DFT results

(010) AgCd2GaSe4 surface (No. 8), d_slab = 10.4 Å
functional: HSE03
theoretical E_gap: 1.69 eV
experimental value: bulk AgCd2GaSe4 (Pmn21): band gap = 1.7 eV (293 K, optical absorption edge)

LiI (Fm-3m), (110) surface, 4.2 Å film
functional: HSE06
theoretical E_gap: 4.84 eV
experimental value: bulk LiI (NaCl structure, Fm-3m): band gap = 6.1 eV

(11-20) RbLi2InCl6 surface (No. 148), d_slab = 12.7 Å
functional: r2SCAN
theoretical E_gap: 3.90 eV

TaNbNi (No. 70)
functional: r2SCAN+SOC
theoretical E_gap: 0.00 eV

(110) CaZr4Zn5 surface (No. 123), d_slab = 7.1 Å
functional: HSE06
theoretical E_gap: 0.00 eV

(110) Pt2Ni3Al5 surface (No. 123), d_slab = 4.2 Å
functional: optPBE-vdW
theoretical E_gap: 0.00 eV

(010) W2Si3Ge surface (No. 38), d_slab = 6.9 Å
functional: r2SCAN
theoretical E_gap: 0.00 eV

KAg3Te2 (No. 12)
functional: HSE06
theoretical E_gap: 0.96 eV